Q: What does PBEsol give for Ir8Ag in I4/mmm?
A: The volume is 14.7 Å^3/atom.

Q: What does r2SCAN give for Ga<sub>4</sub>ScZr in P6/mmm?
A: The volume is 17.4 Å^3/atom.

Q: What does HSE06 give for B2 TiNi in Pm-3m?
A: The volume is 13.3 Å^3/atom.
In experiments on TiNi (P21/m), the volume is 13.73 Å³/atom (diffraction).

Task: estimate the HSE06+D3(BJ) result for potassium hexabromopalladate(IV) in R-3.
Answer: volume 28.6 Å^3/atom

Task: estimate the PET-OMAD-S (machine-learned potential) result for Nb<sub>3</sub>Ta<sub>5</sub> in P4/mmm.
Answer: volume 17.6 Å^3/atom

Task: estimate the vdW-DF-cx result for Au<sub>4</sub>Ni in I4/mmm.
Answer: volume 16.1 Å^3/atom

Task: estimate the HSE06 result for Pb2GeO4 in I4/mmm (at 16 GPa).
Answer: volume 12.3 Å^3/atom

Task: estimate the PET-MAD-S 1.6 (machine-learned potential) result for Al<sub>5</sub>Mo in P321.
Answer: volume 15.1 Å^3/atom
In experiments on it, the volume is 15.45 Å³/atom (diffraction).

Task: estimate the r²SCAN+D3(BJ) result for AlGaTe2 in Cm.
Answer: volume 30.9 Å^3/atom

Task: estimate the PBEsol result for VNbCaO<sub>6</sub> in Cm.
Answer: volume 12.8 Å^3/atom

Task: estimate the PET-OMat-S (machine-learned potential) result for Ni<sub>7</sub>CoB<sub>4</sub> in Amm2.
Answer: volume 8.7 Å^3/atom

Task: estimate the HSE06 result for Au2Pb5 in R-3m.
Answer: volume 29.2 Å^3/atom

Task: estimate the PBEsol result for Ni<sub>2</sub>ZrMg in Fm-3m.
Answer: volume 14.7 Å^3/atom

Task: estimate the r2SCAN result for Cd2SnSe3S in Cm (Cm order with 67% unlike pairs).
Answer: volume 29.2 Å^3/atom

Task: estimate the PET-OMat-S (machine-learned potential) result for Co<sub>2</sub>CaAs<sub>2</sub> in I4/mmm.
Answer: volume 16.5 Å^3/atom

Q: What does r2SCAN give for Y4SnPTe2 in P2/m (P2/m order with 46% unlike pairs)?
A: The volume is 28.1 Å^3/atom.

Q: What does PBEsol give for rock-salt indium phosphide?
A: The volume is 20.2 Å^3/atom.
Measurements on InP (F-43m) find a volume of 25.41 Å³/atom (diffraction).

Task: estimate the HSE06+D3 result for C<sub>3</sub>Cl<sub>3</sub>N<sub>3</sub> in C2/c.
Answer: volume 18.2 Å^3/atom
In the lab, C3Cl3N3 (Pmmn) shows a volume of 21.63 Å³/atom (diffraction).

Q: What does r2SCAN give for Li<sub>2</sub>Tl<sub>2</sub>SeTe in P4mm?
A: The volume is 26.4 Å^3/atom.

Q: What does PBEsol give for Sn<sub>2</sub>Mn<sub>3</sub>S<sub>2</sub> in R-3m?
A: The volume is 15.8 Å^3/atom.

Task: estimate the r2SCAN result for Pb<sub>2</sub>SnSTe<sub>2</sub> in C2/m (Immm order).
Answer: volume 31.5 Å^3/atom

Q: What does r2SCAN give for Mn4FeIr3 in I4/mmm?
A: The volume is 13.5 Å^3/atom.

Q: What does rev-vdW-DF2 give for TaSeS in P-3m1?
A: The volume is 20.5 Å^3/atom.

Task: estimate the r²SCAN+D3(BJ)-ATM result for TiNb15 in Pm-3m (+0.8% biaxial strain in the (110) plane).
Answer: volume 17.8 Å^3/atom